DFT results

## GeSiC2 (P-4m2, #115), -1% uniaxial strain along [001]
PET-MAD-S 1.6 (machine-learned potential) results
volume: 11.1 Å³/atom

## MgZnO2 (P-6m2, #187), -1% biaxial strain in the (0001) plane
CHGNet 0.3.0 (machine-learned potential) results
volume: 11.5 Å³/atom

## MgZnSe2 (P3m1, #156), -0.5% biaxial strain in the (0001) plane
DFT-LDA results
volume: 23.4 Å³/atom

## cubic aluminum arsenide, +1% uniaxial strain along [001]
r²SCAN results
volume: 22.9 Å³/atom
expt.: unstrained AlAs (F-43m): volume = 22.67 Å³/atom (diffraction)

## diamond cubic silicon
GGA-PBEsol results
volume: 20.1 Å³/atom
expt.: volume = 20.02 Å³/atom (diffraction)

## zinc-blende ZnTe, at 4.5 GPa
bond-order (force field) results
volume: 25.7 Å³/atom
expt.: ZnTe (F-43m) at ambient pressure: volume = 28.22 Å³/atom (diffraction)

## BaHg (Pm-3m, #221)
DFT-LDA results
volume: 32.6 Å³/atom

## BeZnSe2 (P-4m2)
DFT-LDA results
volume: 19.0 Å³/atom

## rock-salt TiC (Fm-3m), -1.5% uniaxial strain along [111]
GGA-PBEsol results
volume: 9.8 Å³/atom
expt.: unstrained TiC (Fm-3m): volume = 10.13 Å³/atom (diffraction)

## LuBS3 (R-3c)
DFT-LDA results
volume: 19.8 Å³/atom

## SrGaGeH (P3m1, #156), +1.5% biaxial strain in the (0001) plane
DFT-LDA results
volume: 18.4 Å³/atom

## B11 TiAg (P4/nmm), +1.5% biaxial strain in the (001) plane
GGA-PBEsol results
volume: 16.8 Å³/atom
expt.: unstrained TiAg (P4/mmm): volume = 17.17 Å³/atom (diffraction)

## BaHgO2 (R-3m, #166), -1.5% biaxial strain in the (0001) plane
DFT-LDA results
volume: 21.5 Å³/atom
expt.: unstrained BaHgO2 (P6322): volume = 20.59 Å³/atom (diffraction)

## stishovite (SiO2) (P42/mnm), -1% uniaxial strain along [110]
GGA-PBEsol results
volume: 7.8 Å³/atom
expt.: unstrained SiO2 (P42/mnm): volume = 7.75 Å³/atom (diffraction)

## B2NP (I-42d), +1% biaxial strain in the (110) plane
GGA-PBEsol results
volume: 8.6 Å³/atom

## magnesium telluride (F-43m, #216)
DFT-LDA results
volume: 32.5 Å³/atom
expt.: MgTe (P63mc): volume = 33.00 Å³/atom (diffraction)